First-principles data

- indium gallium nitride In2GaN3 [Pm]: PET-MAD-S 1.6 (machine-learned potential) cell volume per atom 14.1 A^3/atom
- yttrium gallium nitride YGaN2 [P-4m2], uniaxial strain ∥ [001]: -0.75%: DFT (PBE) cell volume per atom 14.9 A^3/atom
- NbSi3C2Ge2 [P3m1]: MACE-MPA-0 (machine-learned potential) cell volume per atom 14.5 A^3/atom
- MgCd2ZnS4 [Pm], +1.2% biaxial strain in the (001) plane: DFT (LDA) cell volume per atom 22.2 A^3/atom
- cubic perovskite AlYO3: optB86b-vdW cell volume per atom 10.1 A^3/atom; vs experiment: AlYO3 (P63/mmc): volume = 12.34 Å³/atom (diffraction)
- La2CH2 [I-4m2], under 4 GPa: SevenNet-l3i5+D3(BJ) (machine-learned potential) cell volume per atom 22.6 A^3/atom
- GeSi11 [Pmm2], uniaxial strain ∥ [010]: +1%: MACE-MPA-0 (machine-learned potential) cell volume per atom 20.8 A^3/atom
- indium aluminum phosphide In2AlP3 [P-3m1]: DFT (LDA) cell volume per atom 18.6 A^3/atom
- Ca3O2Se [I4/mmm]: DFT (PBEsol) cell volume per atom 18.2 A^3/atom
- TaReAl10 intermetallic [P312]: PET-OMat-S (machine-learned potential) cell volume per atom 15.6 A^3/atom
- cesium gold silver chloride CsAuAgCl3 [Ama2]: DFT (PBE) cell volume per atom 35.0 A^3/atom
- Cd7S5Se2 [R3m]: Stillinger-Weber (force field) cell volume per atom 25.6 A^3/atom
- gallium aluminum arsenide Ga2AlAs3 [P3m1], +2.4% (0001) biaxial strain: PET-MAD-S 1.6 (machine-learned potential) cell volume per atom 23.8 A^3/atom
- A15 AuNb3: DFT (PBE) cell volume per atom 17.9 A^3/atom; vs experiment: volume = 17.66 Å³/atom (diffraction)
- CdMgGe2O4 [Pm]: DFT (PBE) cell volume per atom 18.1 A^3/atom
- PbCu2GeO4 [P-3m1], under 4 GPa: DFT (LDA) cell volume per atom 13.4 A^3/atom
- LiF [Fm-3m]: DFT (PBEsol) cell volume per atom 8.1 A^3/atom; vs experiment: volume = 8.17 Å³/atom (diffraction)
- potassium sodium chromium selenide KNaCr2Se4 [C2/m], treated as non-magnetic: SCAN cell volume per atom 19.8 A^3/atom
- ordered CuCl0.75Br0.25 [P3m1], uniaxial strain ∥ [1-100]: +1.2%: PET-MAD-S 1.6 (machine-learned potential) cell volume per atom 20.0 A^3/atom
- Ag3Cu3Sn2 intermetallic [Amm2], uniaxial strain ∥ [010]: -0.5%: SevenNet-0 (machine-learned potential) cell volume per atom 17.0 A^3/atom
- titanium rhenium telluride TiReTe4 [P-6m2], under 2 GPa: rev-vdW-DF2 cell volume per atom 25.1 A^3/atom
- barium strontium titanium oxide BaSrTi2O6 [Fm-3m]: DFT (PBEsol) (remark: doubtful: the cells may differ in a second way, such as a distortion that only some of them made, so their differences needn't come from the stated change) cell volume per atom 12.2 A^3/atom
- 10H-ZnS [P63mc], started as P63mc: DFT (r2SCAN) cell volume per atom 19.6 A^3/atom; vs experiment: volume = 19.76 Å³/atom (10-layer polytype, diffraction)
- η2-CuAl [C2/m], -1.2% (100) biaxial strain: PET-MAD-S 1.6 (machine-learned potential) cell volume per atom 13.5 A^3/atom; vs experiment: unstrained CuAl (C2/m): volume = 14.03 Å³/atom (diffraction)
- As4SeO [Pc], under 2 GPa: r2SCAN+D3(BJ) cell volume per atom 19.3 A^3/atom
- Sn3Al intermetallic [P4/mmm]: DFT (PBEsol) cell volume per atom 23.9 A^3/atom
- tin zinc sulfide SnZn3S4 [Pm]: DFT (LDA) (remark: doubtful: it relaxed to a cell whose proportions differ from the given one's by over 8%) cell volume per atom 21.2 A^3/atom
- ordered Ta0.5Nb0.5Te2 [P-6m2], -1% (0001) biaxial strain: rev-vdW-DF2 cell volume per atom 26.5 A^3/atom
- yttrium scandium manganese oxide YScMn2O6 [P-3m1]: DFT (PBE) (remark: not the ground state) cell volume per atom 12.1 A^3/atom
- ordered Ga0.5Al0.5Sb [P3m1]: PET-OMat-S (machine-learned potential) cell volume per atom 30.2 A^3/atom
- scandium gallium oxide ScGa3O6 [Cm]: MACE-MPA-0 (machine-learned potential) cell volume per atom 11.6 A^3/atom
- barium strontium tungsten oxide BaSrW2O8 [I-4], +1.5% (001) biaxial strain: DFT (LDA) cell volume per atom 15.1 A^3/atom